Relaxed structures from a DFT study of Co on Sb's site in Sb2S3 (Pnma)

They can include metastable forms and reference structures, such as a clean host or a free molecule. Learned potentials proposed many of the starting structures, and made any amorphous part.

A periodic cell (CoS36Sb23, charge -1, atomic moments summing to 2.8 μB), relaxed in r2SCAN+rVV10 with forces of up to 0.10 eV/Å left:
60
Lattice="0 0 -11.2231 0 -11.4668 0 -11.522 0 0" pbc="T T T"
Sb -3.671 -10.307 -11.208
Sb -9.652 -6.926 -10.62
Sb -1.849 -6.901 -10.631
Sb -5.752 -6.932 -10.386
S -9.626 -1.418 -10.15
S -5.798 -1.463 -10.145
S -1.976 -1.436 -10.142
S -9.774 -9.231 -9.692
S -1.733 -9.199 -9.702
S -5.754 -9.172 -9.398
Sb -7.719 -2.563 -8.912
Sb -3.875 -2.576 -8.903
Sb -0.031 -2.528 -8.912
S -11.514 -6.237 -8.793
S -7.71 -6.264 -8.722
S -3.806 -6.271 -8.724
S -3.864 -0.554 -7.373
S -7.703 -0.549 -7.372
S -0.02 -0.533 -7.364
Sb -7.668 -8.273 -7.25
Sb -3.816 -8.277 -7.244
Sb -11.505 -8.205 -7.206
S -9.626 -3.455 -6.586
S -5.774 -3.459 -6.591
S -1.918 -3.455 -6.59
S -5.741 -7.282 -5.938
S -9.589 -7.161 -5.928
S -1.894 -7.158 -5.93
Sb -9.617 -1.174 -5.62
Sb -5.787 -1.183 -5.624
Sb -1.955 -1.175 -5.624
Sb -7.689 -4.583 -4.843
Sb -3.835 -4.582 -4.836
Sb 0 -4.572 -4.825
S -0.012 -10.039 -4.552
S -7.725 -10.084 -4.54
S -3.804 -10.101 -4.521
S -7.685 -2.309 -3.874
S -3.864 -2.306 -3.873
S -0.012 -2.297 -3.844
Sb -9.615 -8.985 -3.265
Sb -5.769 -9.076 -3.231
Sb -1.921 -8.995 -3.244
S -9.59 -5.178 -3.073
S -5.762 -5.216 -3.084
S -1.934 -5.173 -3.07
S -5.758 -11.033 -1.735
S -9.763 -10.892 -1.622
S -1.725 -10.894 -1.588
Sb -5.756 -3.191 -1.558
Sb -9.581 -3.133 -1.581
Sb -1.924 -3.124 -1.579
S 0 -7.754 -1.143
S -7.667 -8.069 -1.021
S -3.854 -8.06 -1.017
S -7.678 -4.276 -0.302
S -3.824 -4.27 -0.303
S -11.511 -4.19 -0.306
Co -11.457 -9.875 -0.194
Sb -7.799 -10.329 -0.014

A periodic cell (CoS36Sb23, charge +1, atomic moments summing to 0.8 μB), relaxed in r2SCAN+rVV10:
60
Lattice="0 0 -11.2231 0 -11.4668 0 -11.522 0 0" pbc="T T T"
Sb -3.683 -10.301 -11.202
Sb -1.888 -6.817 -10.602
Sb -5.737 -6.988 -10.488
Sb -9.607 -6.876 -10.527
S -5.798 -1.454 -10.167
S -9.62 -1.402 -10.155
S -1.968 -1.422 -10.155
S -1.604 -9.21 -9.853
S -9.913 -9.274 -9.845
S -5.76 -9.206 -9.428
Sb -3.87 -2.558 -8.92
Sb -7.711 -2.549 -8.928
Sb -0.024 -2.513 -8.912
S -7.79 -6.36 -8.756
S -11.505 -6.256 -8.772
S -3.75 -6.373 -8.741
S -7.686 -0.554 -7.356
S -3.864 -0.554 -7.365
S -0.016 -0.529 -7.354
Sb -7.706 -8.37 -7.214
Sb -3.833 -8.364 -7.222
Sb -11.514 -8.252 -7.171
S -9.619 -3.458 -6.583
S -5.759 -3.472 -6.572
S -1.924 -3.466 -6.59
S -5.775 -7.306 -6.015
S -9.582 -7.186 -5.928
S -1.923 -7.192 -5.915
Sb -9.603 -1.188 -5.615
Sb -5.776 -1.197 -5.618
Sb -1.943 -1.193 -5.632
Sb -11.519 -4.561 -4.829
Sb -7.687 -4.579 -4.843
Sb -3.833 -4.58 -4.826
S 0 -10 -4.57
S -7.746 -10.077 -4.473
S -3.759 -10.083 -4.447
S -7.673 -2.316 -3.862
S -3.866 -2.32 -3.843
S -0.011 -2.298 -3.843
Sb -9.619 -8.855 -3.329
Sb -1.876 -8.904 -3.32
Sb -5.769 -9.024 -3.191
S -5.764 -5.254 -3.088
S -9.598 -5.181 -3.075
S -1.915 -5.195 -3.063
S -5.765 -11.01 -1.738
Sb -5.759 -3.237 -1.574
Sb -1.919 -3.156 -1.577
Sb -9.587 -3.149 -1.577
S -9.922 -10.703 -1.546
S -1.576 -10.725 -1.508
S -11.518 -7.873 -1.103
S -7.652 -8.029 -1.004
S -3.859 -8.031 -1
S -7.701 -4.306 -0.289
S -3.819 -4.285 -0.293
S -11.497 -4.226 -0.301
Co -11.508 -9.793 -0.178
Sb -7.807 -10.316 -0.024

A periodic cell (CoS36Sb23, charge +1, atomic moments summing to 2.5 μB), relaxed in r2SCAN+rVV10 with forces of up to 0.15 eV/Å left:
60
Lattice="0 0 -11.2231 0 -11.4668 0 -11.522 0 0" pbc="T T T"
Sb -3.691 -10.319 -11.219
Sb -5.758 -6.992 -10.511
Sb -9.608 -6.872 -10.527
Sb -1.908 -6.878 -10.524
S -5.786 -1.466 -10.167
S -9.609 -1.393 -10.157
S -1.967 -1.415 -10.155
S -9.911 -9.265 -9.853
S -1.595 -9.265 -9.847
S -5.775 -9.204 -9.425
Sb -7.71 -2.551 -8.926
Sb -3.854 -2.566 -8.917
Sb -0.016 -2.505 -8.915
S -11.52 -6.256 -8.758
S -7.789 -6.341 -8.754
S -3.741 -6.374 -8.74
S -7.687 -0.561 -7.352
S -3.857 -0.568 -7.354
S -0.011 -0.516 -7.351
Sb -7.717 -8.353 -7.227
Sb -3.821 -8.383 -7.204
Sb -11.512 -8.261 -7.16
S -9.607 -3.474 -6.583
S -5.764 -3.47 -6.577
S -1.917 -3.477 -6.591
S -5.764 -7.294 -6.044
S -9.599 -7.177 -5.902
S -1.914 -7.201 -5.905
Sb -9.61 -1.207 -5.621
Sb -5.772 -1.205 -5.605
Sb -1.933 -1.208 -5.626
Sb -11.518 -4.552 -4.826
Sb -7.683 -4.571 -4.838
Sb -3.83 -4.57 -4.838
S -0.007 -10.004 -4.578
S -7.764 -10.069 -4.455
S -3.775 -10.084 -4.468
S -7.669 -2.316 -3.842
S -3.859 -2.315 -3.846
S -0.006 -2.296 -3.83
Sb -9.647 -8.887 -3.309
Sb -1.892 -8.894 -3.324
Sb -5.766 -9.025 -3.172
S -5.754 -5.269 -3.09
S -9.593 -5.179 -3.075
S -1.918 -5.18 -3.074
S -5.752 -11.019 -1.735
Sb -5.747 -3.267 -1.566
Sb -9.581 -3.152 -1.572
Sb -1.914 -3.155 -1.565
S -9.944 -10.73 -1.535
S -1.584 -10.732 -1.527
S 0.001 -7.715 -1.239
S -7.654 -8.032 -1.007
S -3.866 -8.039 -1
Co -11.518 -9.667 -0.264
S -7.693 -4.323 -0.286
S -3.788 -4.329 -0.282
S -11.499 -4.204 -0.275
Sb -7.816 -10.313 -0.002

A periodic cell (CoS36Sb23, charge +1, atomic moments summing to 4.2 μB), relaxed in r2SCAN+rVV10 with forces of up to 0.10 eV/Å left:
60
Lattice="0 0 -11.2231 0 -11.4668 0 -11.522 0 0" pbc="T T T"
Sb -5.761 -6.965 -10.522
Sb -9.6 -6.882 -10.49
Sb -1.921 -6.884 -10.48
S -5.79 -1.456 -10.166
S -9.605 -1.395 -10.157
S -1.969 -1.409 -10.156
S -9.839 -9.253 -9.759
S -1.68 -9.252 -9.75
S -5.769 -9.199 -9.466
Sb -3.855 -2.556 -8.916
Sb -7.709 -2.548 -8.918
Sb -0.016 -2.5 -8.919
S -7.761 -6.32 -8.749
S -3.769 -6.336 -8.734
S -0.001 -6.256 -8.735
S -7.686 -0.558 -7.351
S -3.856 -0.563 -7.353
S -0.011 -0.519 -7.352
Sb -3.818 -8.366 -7.209
Sb -11.51 -8.281 -7.174
Sb -7.703 -8.349 -7.221
S -9.606 -3.474 -6.589
S -5.763 -3.474 -6.586
S -1.919 -3.475 -6.595
S -5.758 -7.265 -6.035
S -9.597 -7.194 -5.917
S -1.906 -7.217 -5.912
Sb -9.61 -1.208 -5.62
Sb -5.77 -1.21 -5.61
Sb -1.934 -1.211 -5.623
Sb -11.517 -4.559 -4.824
Sb -7.68 -4.57 -4.842
Sb -3.831 -4.57 -4.84
S -0.007 -10.049 -4.558
S -7.732 -10.061 -4.486
S -3.808 -10.073 -4.499
S -3.854 -2.314 -3.851
S -7.675 -2.315 -3.847
S -0.004 -2.301 -3.834
Sb -9.639 -8.928 -3.295
Sb -1.901 -8.935 -3.305
Sb -5.764 -8.988 -3.214
S -5.755 -5.259 -3.091
S -9.592 -5.186 -3.079
S -1.92 -5.187 -3.077
S -5.76 -10.984 -1.73
S -9.851 -10.791 -1.577
S -1.677 -10.793 -1.568
Sb -5.746 -3.253 -1.567
Sb -9.581 -3.158 -1.574
Sb -1.911 -3.158 -1.569
S -0.002 -7.763 -1.219
S -7.667 -8.006 -1.019
S -3.857 -8.013 -1.016
Co -11.519 -9.701 -0.258
S -7.683 -4.317 -0.29
S -3.795 -4.321 -0.287
S -11.5 -4.212 -0.281
Sb -7.799 -10.281 -0.018
Sb -3.713 -10.285 -0.013

A periodic cell (CoS36Sb23, charge +3, atomic moments summing to 0.8 μB), relaxed in r2SCAN+rVV10 with forces of up to 0.13 eV/Å left:
60
Lattice="0 0 -11.2231 0 -11.4668 0 -11.522 0 0" pbc="T T T"
Sb -7.63 -10.246 -11.197
Sb -3.88 -10.227 -11.18
Co -0.008 -9.716 -11.108
Sb -9.679 -6.78 -10.568
Sb -1.907 -6.798 -10.531
Sb -5.77 -6.886 -10.447
S -9.601 -1.408 -10.17
S -5.776 -1.429 -10.2
S -1.928 -1.413 -10.17
S -9.865 -9.175 -9.727
S -1.659 -9.182 -9.698
S -5.762 -9.362 -9.621
Sb -11.52 -2.53 -8.948
Sb -7.695 -2.547 -8.944
Sb -3.833 -2.539 -8.941
S -3.917 -6.46 -8.694
S -7.619 -6.436 -8.7
S -0.001 -6.182 -8.723
Sb -11.513 -8.313 -7.381
S -11.515 -0.543 -7.386
S -7.673 -0.547 -7.375
S -3.845 -0.544 -7.379
Sb -7.673 -8.36 -7.082
Sb -3.848 -8.405 -7.043
S -9.59 -3.476 -6.606
S -5.752 -3.47 -6.583
S -1.921 -3.476 -6.617
S -1.935 -7.22 -5.957
S -9.564 -7.208 -5.936
S -5.754 -7.326 -5.828
Sb -9.597 -1.199 -5.662
Sb -1.927 -1.206 -5.656
Sb -5.762 -1.201 -5.634
Sb -3.833 -4.567 -4.85
S -0.029 -9.983 -4.769
Sb -11.514 -4.553 -4.828
Sb -7.673 -4.56 -4.84
S -3.758 -10.071 -4.375
S -7.809 -10.097 -4.329
S -7.661 -2.3 -3.839
S -3.844 -2.307 -3.846
S 0 -2.295 -3.845
Sb -9.732 -8.782 -3.527
Sb -1.847 -8.759 -3.53
Sb -5.798 -8.903 -3.128
S -5.753 -5.259 -3.091
S -9.596 -5.192 -3.079
S -1.908 -5.204 -3.08
S -5.749 -10.97 -1.686
S -10.538 -10.785 -1.582
S -1.058 -10.757 -1.597
Sb -9.578 -3.167 -1.569
Sb -5.751 -3.25 -1.595
Sb -1.917 -3.182 -1.579
S -7.755 -8.065 -1.08
S -3.768 -8.049 -1.053
S -0.017 -7.786 -0.857
S -7.661 -4.304 -0.298
S -3.815 -4.318 -0.3
S -11.497 -4.245 -0.296

A periodic cell (CoS36Sb23, charge +3, atomic moments summing to 2.6 μB), relaxed in r2SCAN+rVV10:
60
Lattice="0 0 -11.2231 0 -11.4668 0 -11.522 0 0" pbc="T T T"
Sb -7.618 -10.282 -11.188
Sb -3.913 -10.268 -11.177
Sb -5.756 -6.887 -10.493
Sb -9.609 -6.829 -10.527
Sb -1.925 -6.823 -10.509
S -9.599 -1.404 -10.165
S -5.787 -1.426 -10.202
S -1.961 -1.419 -10.164
S -9.831 -9.208 -9.716
S -1.685 -9.198 -9.703
S -5.77 -9.362 -9.624
Sb -0.008 -2.528 -8.965
Sb -7.707 -2.531 -8.925
Sb -3.847 -2.542 -8.928
S -3.907 -6.471 -8.703
S -7.628 -6.438 -8.718
S 0.001 -6.219 -8.724
Sb -11.519 -8.36 -7.395
S -3.854 -0.553 -7.357
S -7.675 -0.542 -7.351
S -0.004 -0.543 -7.374
Sb -7.678 -8.392 -7.085
Sb -3.868 -8.441 -7.055
S -9.589 -3.484 -6.589
S -5.755 -3.472 -6.555
S -1.919 -3.486 -6.599
S -1.951 -7.251 -5.952
S -5.766 -7.315 -5.874
S -9.571 -7.224 -5.942
Sb -9.604 -1.209 -5.655
Sb -1.923 -1.214 -5.657
Sb -5.763 -1.208 -5.601
S -0.025 -9.996 -4.761
Sb -11.511 -4.566 -4.813
Sb -7.672 -4.572 -4.843
Sb -3.832 -4.571 -4.843
S -7.801 -10.07 -4.351
S -3.767 -10.064 -4.397
S -7.656 -2.325 -3.83
S -3.857 -2.325 -3.829
S 0 -2.315 -3.831
Sb -9.728 -8.744 -3.578
Sb -1.851 -8.741 -3.592
Sb -5.788 -8.894 -3.134
S -5.747 -5.299 -3.088
S -9.59 -5.211 -3.075
S -1.906 -5.215 -3.075
S -5.755 -10.977 -1.712
S -10.524 -10.802 -1.586
S -1.022 -10.798 -1.575
Sb -5.742 -3.304 -1.588
Sb -9.569 -3.189 -1.567
Sb -1.913 -3.196 -1.565
S -7.741 -8.075 -1.059
S -3.784 -8.07 -1.044
S -0.006 -7.593 -1.008
S -3.797 -4.351 -0.259
S -7.673 -4.342 -0.259
S -11.49 -4.21 -0.256
Co -0.002 -9.541 -0.001

A periodic cell (CoS36Sb23, charge +3, atomic moments summing to 4.1 μB), relaxed in r2SCAN+rVV10:
60
Lattice="0 0 -11.2231 0 -11.4668 0 -11.522 0 0" pbc="T T T"
Sb -7.653 -10.242 -11.201
Sb -3.881 -10.236 -11.191
Co -11.519 -9.545 -11.216
Sb -5.757 -6.886 -10.505
Sb -9.614 -6.847 -10.48
Sb -1.926 -6.846 -10.475
S -9.59 -1.39 -10.152
S -5.776 -1.418 -10.177
S -1.946 -1.4 -10.146
S -5.77 -9.351 -9.647
S -9.763 -9.196 -9.64
S -1.758 -9.191 -9.64
Sb -11.52 -2.537 -8.985
Sb -3.841 -2.551 -8.936
Sb -7.694 -2.543 -8.934
S -7.593 -6.404 -8.711
S -3.931 -6.418 -8.703
S -0.005 -6.204 -8.718
S -11.515 -0.569 -7.373
S -7.674 -0.556 -7.356
S -3.842 -0.564 -7.363
Sb -11.517 -8.326 -7.346
Sb -7.673 -8.362 -7.094
Sb -3.851 -8.39 -7.073
S -9.595 -3.503 -6.602
S -5.759 -3.489 -6.582
S -1.927 -3.503 -6.61
S -9.559 -7.211 -5.946
S -1.948 -7.226 -5.944
S -5.756 -7.307 -5.843
Sb -9.6 -1.222 -5.651
Sb -5.758 -1.22 -5.615
Sb -1.922 -1.226 -5.65
S -0.029 -9.994 -4.826
Sb -11.517 -4.566 -4.802
Sb -7.679 -4.564 -4.827
Sb -3.834 -4.566 -4.835
S -7.792 -10.122 -4.36
S -3.777 -10.101 -4.4
S -7.655 -2.306 -3.828
S -3.855 -2.31 -3.837
S 0.001 -2.306 -3.831
Sb -9.732 -8.868 -3.502
Sb -1.844 -8.852 -3.515
Sb -5.787 -8.93 -3.146
S -5.76 -5.268 -3.073
S -9.593 -5.193 -3.065
S -1.923 -5.193 -3.066
S -5.761 -10.979 -1.695
S -10.5 -10.879 -1.703
S -1.047 -10.867 -1.689
Sb -5.753 -3.251 -1.573
Sb -9.575 -3.152 -1.564
Sb -1.926 -3.155 -1.566
S -7.745 -8.053 -1.08
S -3.785 -8.057 -1.07
S 0 -7.614 -0.994
S -7.679 -4.331 -0.286
S -3.82 -4.327 -0.286
S -11.507 -4.2 -0.29

A periodic cell (CoS36Sb23, charge +5, atomic moments summing to 0.9 μB), relaxed in r2SCAN+rVV10 with forces of up to 0.11 eV/Å left:
60
Lattice="0 0 -11.2231 0 -11.4668 0 -11.522 0 0" pbc="T T T"
Sb -4.315 -10.432 -11.138
Co -10.961 -9.985 -11.018
Sb -1.573 -6.903 -10.722
Sb -5.44 -6.905 -10.557
Sb -9.267 -6.781 -10.549
S -1.762 -1.269 -10.497
S -5.9 -1.454 -10.177
S -9.768 -1.292 -10.175
S -1.287 -9.547 -9.751
S -9.535 -9.145 -9.573
S -5.733 -9.192 -9.454
Sb -7.864 -2.423 -8.909
S -3.582 -6.439 -8.806
S -11.456 -6.311 -8.805
Sb -11.518 -2.425 -8.773
S -7.53 -6.275 -8.726
Sb -4.134 -2.491 -8.684
S -7.812 -0.41 -7.385
S -3.878 -0.414 -7.412
Sb -3.822 -8.412 -7.289
S -0.174 -0.42 -7.335
Sb -11.357 -8.27 -7.231
Sb -7.657 -8.269 -7.193
S -5.78 -3.323 -6.879
S -9.781 -3.326 -6.778
S -2.047 -3.437 -6.614
S -5.659 -7.324 -5.983
S -9.57 -7.166 -5.934
S -1.851 -7.231 -5.94
Sb -9.739 -1.102 -5.655
Sb -5.931 -1.095 -5.691
Sb -2.057 -1.163 -5.573
Sb -0.111 -4.504 -5.006
Sb -3.923 -4.561 -4.932
Sb -7.796 -4.623 -4.742
S -7.7 -10.024 -4.457
S -3.74 -10.093 -4.418
S -0.029 -10.063 -4.416
S -7.747 -2.27 -4.024
S -4.019 -2.326 -3.894
S -0.083 -2.296 -3.911
Sb -1.897 -8.595 -3.731
Sb -5.731 -8.92 -3.283
S -2.021 -5.265 -3.257
Sb -9.611 -8.871 -3.216
S -9.676 -5.231 -3.157
S -5.902 -5.298 -3.147
S -5.871 -11.006 -1.79
Sb -2.047 -3.289 -1.738
Sb -9.725 -3.25 -1.577
Sb -5.852 -3.291 -1.61
S -9.794 -10.822 -1.516
S -7.606 -8.036 -1.013
S -11.278 -8.152 -0.915
S -3.757 -8.227 -0.934
S -3.925 -4.351 -0.376
S -0.149 -4.366 -0.377
S -7.823 -4.322 -0.276
S -1.372 -10.929 -0.092
Sb -7.789 -10.318 -0.025

A periodic cell (CoS36Sb23), relaxed in r2SCAN+rVV10 with forces of up to 0.14 eV/Å left:
60
Lattice="0 0 -11.2231 0 -11.4668 0 -11.522 0 0" pbc="T T T"
Sb -3.929 -10.257 -11.186
Sb -0.015 -10.215 -11.176
Sb -5.749 -6.886 -10.416
Sb -9.61 -6.734 -10.358
Sb -1.898 -6.736 -10.353
S -9.638 -1.451 -10.209
S -5.795 -1.459 -10.207
S -1.946 -1.456 -10.201
S -5.766 -9.141 -9.416
S -9.884 -8.888 -9.075
S -1.609 -8.902 -9.106
Sb -7.723 -2.548 -8.954
Sb -3.858 -2.554 -8.947
Sb -0.024 -2.538 -8.93
S -7.659 -6.197 -8.605
S -3.847 -6.211 -8.611
S -11.514 -6.115 -8.636
Co -11.511 -8.044 -7.651
S -7.697 -0.545 -7.405
S -3.865 -0.549 -7.408
S -0.013 -0.521 -7.407
Sb -7.853 -8.31 -7.247
Sb -3.669 -8.307 -7.203
S -9.606 -3.469 -6.672
S -5.771 -3.478 -6.651
S -1.932 -3.468 -6.681
S -9.929 -7.484 -6.119
S -1.581 -7.449 -6.129
S -5.702 -7.251 -5.827
Sb -9.637 -1.221 -5.658
Sb -5.779 -1.205 -5.682
Sb -1.921 -1.223 -5.663
Sb -0.005 -4.669 -4.947
Sb -7.674 -4.624 -4.931
Sb -3.867 -4.618 -4.922
S -3.853 -10.069 -4.494
S -7.675 -10.036 -4.506
S -0.01 -10.246 -4.401
S -0.013 -2.379 -3.952
S -7.706 -2.361 -3.924
S -3.838 -2.349 -3.921
Sb -5.759 -8.705 -3.578
Sb -9.665 -8.972 -3.304
Sb -1.866 -8.98 -3.316
S -9.607 -5.275 -3.177
S -1.917 -5.273 -3.176
S -5.765 -5.208 -3.155
S -9.573 -10.918 -1.691
S -1.947 -10.895 -1.653
Sb -1.91 -3.25 -1.669
Sb -9.597 -3.248 -1.67
S -5.753 -10.848 -1.647
Sb -5.753 -3.192 -1.625
S -11.507 -7.956 -0.904
S -7.754 -7.969 -0.863
S -3.765 -7.966 -0.821
S -11.51 -4.319 -0.375
S -7.671 -4.306 -0.373
S -3.832 -4.308 -0.372
Sb -7.617 -10.265 -0.015

A periodic cell (CoS36Sb23, atomic moments summing to 1.9 μB), relaxed in r2SCAN+rVV10 with forces of up to 0.14 eV/Å left:
60
Lattice="0 0 -11.2231 0 -11.4668 0 -11.522 0 0" pbc="T T T"
Sb -3.923 -10.259 -11.187
Sb -0.022 -10.222 -11.197
Sb -5.748 -6.908 -10.424
Sb -1.89 -6.758 -10.304
Sb -9.633 -6.712 -10.338
S -5.784 -1.467 -10.208
S -1.953 -1.454 -10.217
S -9.621 -1.45 -10.221
S -5.777 -9.148 -9.397
S -1.643 -8.954 -9.104
S -9.868 -8.885 -9.086
Sb -7.719 -2.554 -8.958
Sb -3.853 -2.56 -8.955
Sb -0.018 -2.542 -8.956
S -11.51 -5.967 -8.694
S -7.685 -6.201 -8.574
S -3.839 -6.225 -8.586
Co -0.004 -8.015 -7.618
S -3.856 -0.552 -7.415
S -7.689 -0.543 -7.418
S -0.008 -0.513 -7.419
Sb -7.854 -8.339 -7.278
Sb -3.694 -8.325 -7.175
S -9.601 -3.458 -6.682
S -5.766 -3.479 -6.659
S -1.917 -3.467 -6.684
S -9.95 -7.613 -6.071
S -1.622 -7.46 -6.062
S -5.7 -7.267 -5.818
Sb -9.631 -1.202 -5.691
Sb -5.775 -1.213 -5.679
Sb -1.916 -1.213 -5.685
Sb -0.014 -4.651 -4.938
Sb -7.663 -4.611 -4.929
Sb -3.859 -4.607 -4.929
S -7.677 -10.058 -4.491
S -3.862 -10.08 -4.485
S -0.017 -10.256 -4.376
S -0.003 -2.368 -3.954
S -7.694 -2.35 -3.932
S -3.839 -2.338 -3.934
Sb -5.77 -8.713 -3.564
Sb -1.876 -8.956 -3.35
Sb -9.659 -8.984 -3.294
S -9.597 -5.267 -3.182
S -1.916 -5.255 -3.177
S -5.755 -5.206 -3.159
S -9.577 -10.931 -1.685
S -5.743 -10.864 -1.653
S -1.956 -10.879 -1.656
Sb -9.589 -3.236 -1.681
Sb -1.908 -3.224 -1.671
Sb -5.749 -3.195 -1.62
S -11.507 -7.954 -0.894
S -7.724 -7.975 -0.87
S -3.794 -7.963 -0.825
S -11.51 -4.284 -0.393
S -7.667 -4.307 -0.373
S -3.82 -4.313 -0.373
Sb -7.607 -10.27 -0.02

A periodic cell (CoS36Sb23, atomic moments summing to 3.4 μB), relaxed in r2SCAN+rVV10 with forces of up to 0.15 eV/Å left:
60
Lattice="0 0 -11.2231 0 -11.4668 0 -11.522 0 0" pbc="T T T"
Sb -7.624 -10.259 -11.204
Sb -3.913 -10.248 -11.182
Sb -0.016 -10.212 -11.17
Sb -5.747 -6.87 -10.381
Sb -9.555 -6.833 -10.391
Sb -1.948 -6.832 -10.385
S -5.792 -1.464 -10.205
S -9.623 -1.445 -10.216
S -1.962 -1.448 -10.215
S -5.757 -9.134 -9.416
S -9.809 -8.975 -9.179
S -1.692 -8.987 -9.197
Sb -7.717 -2.563 -8.959
Sb -3.859 -2.563 -8.952
Sb -0.026 -2.535 -8.968
S 0.001 -5.941 -8.721
S -7.678 -6.215 -8.599
S -3.827 -6.222 -8.6
Co -11.514 -7.794 -7.618
S -7.699 -0.562 -7.409
S -3.856 -0.56 -7.41
S -0.014 -0.533 -7.408
Sb -7.818 -8.33 -7.203
Sb -3.702 -8.323 -7.165
S -9.61 -3.484 -6.674
S -5.769 -3.491 -6.662
S -1.924 -3.488 -6.68
S -9.846 -7.485 -6.038
S -1.666 -7.449 -6.034
S -5.729 -7.262 -5.838
Sb -9.628 -1.226 -5.68
Sb -5.776 -1.228 -5.671
Sb -1.922 -1.235 -5.682
Sb -0.007 -4.663 -4.918
Sb -7.69 -4.619 -4.933
Sb -3.848 -4.62 -4.925
S -7.67 -10.062 -4.512
S -3.872 -10.06 -4.497
S -0.007 -10.226 -4.388
S -7.687 -2.358 -3.929
S -3.856 -2.357 -3.925
S -0.01 -2.379 -3.937
Sb -5.774 -8.756 -3.51
Sb -9.654 -8.968 -3.31
Sb -1.875 -8.958 -3.32
S -9.6 -5.262 -3.164
S -1.921 -5.259 -3.161
S -5.764 -5.23 -3.156
S -9.557 -10.902 -1.675
S -1.962 -10.882 -1.66
Sb -9.591 -3.217 -1.67
Sb -1.912 -3.214 -1.667
S -5.762 -10.84 -1.649
Sb -5.749 -3.225 -1.625
S -11.511 -7.96 -0.94
S -7.73 -7.945 -0.85
S -3.791 -7.94 -0.841
S -11.51 -4.277 -0.4
S -7.681 -4.318 -0.358
S -3.814 -4.324 -0.359

A periodic cell (CoS36Sb23, charge +2), relaxed in r2SCAN+rVV10 with forces of up to 0.12 eV/Å left:
60
Lattice="0 0 -11.2231 0 -11.4668 0 -11.522 0 0" pbc="T T T"
Sb -3.761 -10.264 -11.133
Sb -9.084 -6.399 -10.706
Sb -1.71 -7.139 -10.533
Sb -5.44 -6.894 -10.429
S -5.875 -1.444 -10.202
S -1.997 -1.447 -10.233
S -9.672 -1.418 -10.097
S -5.666 -9.217 -9.557
S -1.93 -9.374 -9.545
Sb -3.94 -2.554 -9.007
Sb -0.087 -2.562 -8.972
Sb -7.741 -2.538 -8.861
S -7.533 -6.282 -8.724
S -3.679 -6.3 -8.684
S -11.316 -6.892 -8.484
S -10.45 -8.744 -8.307
S -3.892 -0.537 -7.444
S -0.098 -0.542 -7.4
S -7.732 -0.516 -7.344
Sb -7.766 -8.339 -7.17
Sb -3.765 -8.331 -7.207
S -5.774 -3.481 -6.594
S -9.658 -3.435 -6.608
Co -11.451 -8.048 -6.503
S -2.045 -3.472 -6.533
S -5.716 -7.239 -5.961
S -1.929 -7.26 -5.821
S -9.547 -7.193 -5.799
Sb -1.969 -1.131 -5.797
Sb -5.862 -1.191 -5.674
Sb -9.67 -1.197 -5.569
S -11.46 -9.605 -4.931
Sb -7.756 -4.575 -4.929
Sb -3.878 -4.65 -4.846
Sb -0.064 -4.578 -4.834
S -7.659 -9.984 -4.667
S -3.838 -10.065 -4.486
S -7.736 -2.303 -3.922
S -0.035 -2.315 -3.841
S -3.967 -2.412 -3.687
Sb -5.748 -8.835 -3.49
Sb -9.517 -8.768 -3.428
Sb -1.914 -8.784 -3.394
S -5.868 -5.312 -3.124
S -1.921 -5.252 -3.092
S -9.638 -5.199 -3.109
S -9.576 -10.935 -2.024
S -1.784 -10.969 -1.946
S -5.902 -10.852 -1.797
Sb -5.614 -3.234 -1.828
Sb -9.685 -3.201 -1.597
Sb -1.908 -3.199 -1.597
S -11.405 -8.055 -1.031
S -3.713 -8.004 -0.999
S -7.644 -7.865 -1.008
S -3.827 -4.288 -0.365
Sb -11.489 -10.409 -0.35
S -0.011 -4.313 -0.288
Sb -7.667 -10.247 -0.22
S -7.853 -4.375 -0.215

A periodic cell (CoS36Sb23, charge +2, atomic moments summing to 1.9 μB), relaxed in r2SCAN+rVV10 with forces of up to 0.18 eV/Å left:
60
Lattice="0 0 -11.2231 0 -11.4668 0 -11.522 0 0" pbc="T T T"
Sb -3.784 -10.272 -11.157
Sb -9.094 -6.382 -10.709
Sb -1.721 -7.151 -10.549
Sb -5.467 -6.873 -10.436
S -5.872 -1.44 -10.194
S -1.989 -1.444 -10.233
S -9.671 -1.399 -10.09
S -1.953 -9.386 -9.573
S -5.681 -9.21 -9.591
Sb -0.083 -2.553 -8.973
Sb -3.936 -2.543 -8.993
Sb -7.741 -2.527 -8.854
S -7.54 -6.282 -8.739
S -3.704 -6.318 -8.699
S -11.237 -6.992 -8.484
S -10.457 -8.872 -8.439
S -0.095 -0.553 -7.385
S -3.878 -0.529 -7.435
S -7.723 -0.514 -7.331
Sb -3.768 -8.35 -7.209
Sb -7.774 -8.33 -7.128
S -5.757 -3.458 -6.597
S -9.652 -3.438 -6.593
Co -11.411 -8.127 -6.505
S -2.033 -3.471 -6.525
S -5.694 -7.235 -5.963
S -1.905 -7.251 -5.903
Sb -1.965 -1.134 -5.781
S -9.418 -7.103 -5.749
Sb -5.849 -1.182 -5.656
Sb -9.65 -1.202 -5.551
S -11.479 -9.699 -4.878
Sb -7.769 -4.566 -4.911
Sb -3.885 -4.635 -4.837
Sb -0.069 -4.575 -4.823
S -7.685 -9.982 -4.664
S -3.862 -10.064 -4.492
S -7.722 -2.276 -3.902
S -0.03 -2.312 -3.83
S -3.971 -2.407 -3.675
Sb -5.771 -8.82 -3.496
Sb -9.546 -8.76 -3.418
Sb -1.938 -8.792 -3.404
S -5.85 -5.311 -3.105
S -9.63 -5.181 -3.098
S -1.918 -5.247 -3.082
S -1.812 -10.968 -1.961
S -9.582 -10.932 -2.015
S -5.921 -10.843 -1.809
Sb -5.614 -3.241 -1.806
Sb -9.679 -3.173 -1.603
Sb -1.904 -3.191 -1.588
S -11.431 -8.045 -1.054
S -3.706 -7.998 -1.011
S -7.689 -7.861 -1.025
Sb -11.518 -10.396 -0.365
S -3.814 -4.28 -0.348
S -0.001 -4.293 -0.29
Sb -7.677 -10.236 -0.219
S -7.857 -4.359 -0.211
